Simulation summary

MnNi<sub>4</sub>Co<sub>5</sub> intermetallic in P3m1 was studied in DFT-PBEsol, where its average volume per atom equals 10.3 A^3/atom.
Within DFT-PBE, potassium lead tin bromide (K<sub>2</sub>PbSnBr<sub>6</sub>) in P4/mmm is found to have a hole conductivity effective mass (directional harmonic mean) of 0.111 m_0.
Within DFT-PBE, ruthenium silicide (Ru<sub>3</sub>Si) in Fm-3m is found to have a total magnetic moment per atom of 0.45 μB per atom.
AgCu<sub>2</sub>Ga intermetallic in P4/mmm (+3% (001) biaxial strain) was studied in MACE-MPA-0 (machine-learned potential) (remark: doubtful: it relaxed to a cell whose proportions differ from the given one's by over 8%), where its strain-induced change in total energy equals 4.088 meV/atom and its mean in-plane stress σ<sub>∥</sub> (positive = tensile) equals 1.639 GPa.
Within DFT (LDA), rhombohedral CuScO<sub>2</sub> (at 4.5 GPa) is found to have a conduction-band effective mass of 0.62 m_0.
fluorite-type MgF<sub>2</sub> was studied in DFT-PBEsol, where its ρ equals 3.444 g/cm^3, its average nearest-neighbour interatomic distance equals 2.137 angstrom, its cell parameter a equals 4.934 angstrom and its mean Mg-site bond distance (CN = 8) equals 2.137 angstrom. Experiment gives MgF2 (sellaite, P42/mnm) a density of 3.18 g/cm³.
Within PET-MAD-S 1.6 (machine-learned potential), 3C-SiC (at 2.5 GPa) is found to have an average volume per atom of 10.2 A^3/atom. As measured, SiC (F-43m) at ambient pressure has a volume of 10.35 Å³/atom (diffraction).
Ti2SiGeO8 in Imm2 (-3% biaxial strain in the (001) plane) was studied in DFT (LDA), where its calculated band gap equals 1.44 eV.
Within DFT (LDA), barium lead tin fluoride (Ba<sub>2</sub>PbSnF<sub>8</sub>) in P4mm is found to have an average volume per atom of 16.1 A^3/atom.
SnSi2O6 in C2 was studied in HSE06@PBE, where its calculated band gap equals 5.07 eV.
Within MACE-MPA-0 (machine-learned potential), ordered Ba<sub>0.5</sub>Sr<sub>0.5</sub>ZrS<sub>3</sub> in P-6m2 is found to have an average volume per atom of 25.9 A^3/atom.
Within PET-MAD-S 1.6 (machine-learned potential), MgCdHg2S4 in Pmm2 is found to have a frequency of the lowest Γ-point optical mode (negative values denote imaginary frequencies) of 23.39 cm^-1.
Ga<sub>2</sub>NP in P3m1 was studied in DFT-r2SCAN, where its elastic stiffness coefficient c<sub>33</sub> equals 271.6 GPa and its elastic stiffness coefficient c<sub>44</sub> equals 57.47 GPa.
CuSiO<sub>3</sub> in Pmn2<sub>1</sub> (at 1 GPa) was studied in r2SCAN+D4, where its average DOS within approximately ±0.2 eV of the Fermi level equals 0.294 states/eV per atom.
Within DFT (LDA), yttrium scandium nitride (YSc<sub>2</sub>N<sub>3</sub>) in P2<sub>1</sub>/m (remark: doubtful: it includes the strain energy of another functional's geometry) is found to have a relative energy E<sub>rel</sub> (reference: P2/m ordering) of -18.52 meV/atom.
Ti<sub>3</sub>SeS<sub>2</sub> in P-6m2 was studied in GFN1-xTB (tight binding) (remark: without LO-TO splitting), where its maximum zone-center phonon frequency (no LO-TO splitting) equals 276 cm^-1.
silver iron manganese oxide (AgFeMn<sub>2</sub>O<sub>6</sub>) in R3 was studied in SevenNet-l3i5 (machine-learned potential), where its bulk modulus B<sub>0</sub> equals 142 GPa.
2H delafossite InAgO<sub>2</sub> (-2% (0001) biaxial strain) was studied in DFT-PBE, where its frequency of the lowest Γ-point optical mode (negative values denote imaginary frequencies) equals 27.25 cm^-1.
Within DFT-PBEsol, indium gallium nitride (InGa<sub>2</sub>N<sub>3</sub>) in P6<sub>3</sub>mc (+3% uniaxial deformation along [11-20], cell otherwise fixed) is found to have a calculated E<sub>g</sub> (direct) of 0.438 eV.
TiWAl<sub>2</sub> intermetallic in P4/mmm was studied in DFT-PBE (remark: doubtful), where its average DOS within approximately ±0.2 eV of the Fermi level equals 0.742 states/eV per atom and its mean carrier speed at the Fermi energy equals 3.097 10⁵ m/s.
ScInO3 in Cc was studied in DFT (LDA) (remark: doubtful: it includes the strain energy of another functional's geometry), where its formation enthalpy equals -2.77 eV atom⁻¹.
Within GW (G0W0@PBE), C40 CrSi<sub>2</sub> is found to have a calculated E<sub>g</sub> (direct) of 0.678 eV. In the lab, CrSi2 (P6422) shows a smallest direct gap of 0.67 eV (optical absorption).
AlVSi2S2 in P4mm was studied in SevenNet-l3i5 (machine-learned potential), where its formation enthalpy equals -0.40 eV atom⁻¹.
Within MACE-MPA-0 (machine-learned potential), tantalum vanadium nitride (Ta<sub>5</sub>V<sub>3</sub>N<sub>8</sub>) in Fmm2 (strained +2.25% in shear between [001] and [100]) is found to have a strain-induced change in total energy of 1.303 meV/atom and a τ of 1.829 GPa.